Simulation summary

evGW@r²SCAN run on Mg3Sc2O6 (R3m) finished: calculated smallest direct gap = 6.156 eV
r²SCAN+rVV10 run on C6H8Cl2N2Pd (P2/c), +1% biaxial strain in the (010) plane (remark: doubtful) finished: hole conductivity effective mass (directional harmonic mean) = 1.159 m0
DFT-PBEsol run on Cd4MgHgSe4Te2 (Pmm2) finished: cell volume per atom = 29.9 A^3/atom
MACE-MPA-0 (machine-learned potential) run on TiCoNiAl (P4_222) finished: ΔE_f = -0.51 eV/atom
optPBE-vdW run on SnGe3 (R3m), under an applied pressure of 1.5 GPa finished: DOS within ~0.2 eV of E_F = 0.053 states/eV per atom
SevenNet-l3i5 (machine-learned potential) run on Ag2CuTiSe4 (I-4) finished: modulus of rigidity (Hill average) = 10.52 GPa, VRH Young's modulus = 29.59 GPa, elastic stiffness coefficient c11 = 62.72 GPa, elastic stiffness coefficient c12 = 48.83 GPa, elastic stiffness coefficient c13 = 47.21 GPa, elastic stiffness coefficient c33 = 60.61 GPa
PET-OMat-S (machine-learned potential) run on Zr4VC4 (I4/m) finished: ΔE_f = -0.73 eV/atom
PBEsol+SOC run on Hf3Pb (Pm-3m) finished: DOS within ~0.2 eV of E_F = 1.036 states/eV per atom
SCAN+rVV10 run on Ba3Ga2Ge2 (Immm) finished: DOS within ~0.2 eV of E_F = 0.349 states/eV per atom
DFT-PBEsol run on Mn3Pt2PdNi6 (Pmm2) finished: ΔE_f = -0.15 eV/atom
PBEsol+DMFT run on Ti2ZrCo3 (P4/mmm) finished: calculated band gap = 0.00 eV
MACE-MPA-0 (machine-learned potential) run on Zr10Cu4InGa (Cmmm) finished: cell volume per atom = 19.4 A^3/atom
DFT-PBEsol run on Ba5SrLa2Sn8 (I4/mmm) finished: DOS within ~0.4 eV of E_F = 0.700 states/eV per atom
rSCAN run on Fe2TeSe6 (P4_2/mnm) finished: DOS within ~0.4 eV of E_F = 0.651 states/eV per atom, spin polarisation in the vicinity of the Fermi level = 5.17 %, largest atomic spin magnetic moment = 2.929 μ_B
rev-vdW-DF2 run on NbFe2Ni5 (I4/mmm) finished: DOS within ~0.2 eV of E_F = 0.889 states/eV per atom, spin polarisation in the vicinity of the Fermi level = -63.10 %, largest atomic spin magnetic moment = 2.234 μ_B
optPBE-vdW run on CsZnInCl6 (P312) (remark: doubtful) finished: hole conductivity effective mass (directional harmonic mean) = 3.558 m0
OFR2 run on C4H8N2O2Se (P-1), under an applied pressure of 1.5 GPa finished: calculated smallest direct gap = 2.462 eV
DFT-r2SCAN run on BaBi2Se6 (P-31m) (remark: doubtful) finished: DOS within ~0.2 eV of E_F = 0.337 states/eV per atom
DFT-r2SCAN run on YSiNO2 (Imma) finished: calculated smallest direct gap = 2.937 eV
DFT-HSE06 run on Ca2In (P-62m), at the lattice parameters of Sr2In finished: elastic stiffness coefficient c33 = 15.72 GPa, elastic stiffness coefficient c44 = 14.52 GPa, Voigt-Reuss-Hill Poisson ratio ν_VRH = 0.136, polycrystalline longitudinal elastic wave velocity v_l = 3.128 km/s, isotropic aggregate V_S = 2.031 km/s, elastic Debye temperature θ_D = 192.6 K
PET-OMat-S (machine-learned potential) run on Mn2MoN (R3m) finished: modulus of rigidity (Hill average) = 87.44 GPa, VRH Young's modulus = 231.3 GPa, structural energy difference relative to the P-6m2 form = 32.25 meV/atom, Voigt-Reuss-Hill Poisson ratio ν_VRH = 0.323, polycrystalline longitudinal elastic wave velocity v_l = 6.257 km/s, isotropic aggregate V_S = 3.203 km/s
vdW-DF2 run on SnSc4Te7 (P-3m1) finished: hole conductivity effective mass (directional harmonic mean) = 0.509 m0
DFT-PBEsol run on CuCNTe (P63mc) finished: static k value = 6.0
DFT-PBEsol run on Mn2Fe2PdPt5Ni6 (Fmm2) finished: net magnetic moment μ = 1.18 Bohr magnetons per atom
AM05 run on CsK2I3 (P-3m1) (remark: without LO-TO splitting) finished: top zone-centre optical mode = 115 1/cm
PET-OMat-S (machine-learned potential) run on Sc3CuAu (P2/m) (remark: without LO-TO splitting) finished: top zone-centre optical mode = 240 1/cm
OFR2 run on Y4ScP5 (I4/m) finished: ΔE_f = -1.73 eV/atom
GFN1-xTB (tight binding) run on TiO2 (P63/mmc), at 6 GPa finished: cell volume per atom = 19.7 A^3/atom; vs experimental value: TiO2 (P42/mnm) at ambient pressure: volume = 10.41 Å³/atom (diffraction)
MACE-MPA-0 (machine-learned potential) run on AlB4NP4 (R3m) finished: lowest Γ-point phonon frequency excluding acoustic modes (imaginary reported as negative) = 75.75 1/cm
DFT (LDA) run on L21 ZrCo2Ga (remark: doubtful: it includes the strain energy of another functional's geometry) finished: ΔE_f = -0.52 eV/atom
MACE-MPA-0+D3(BJ) (machine-learned potential) run on Sr2CuZn2Sb3 (P6_3/mmc) finished: cell volume per atom = 25.9 A^3/atom
DFT-PBEsol run on Sn2Ge5Se3Te4 (Cm), +3% biaxial strain in the (100) plane finished: cell volume per atom = 27.9 A^3/atom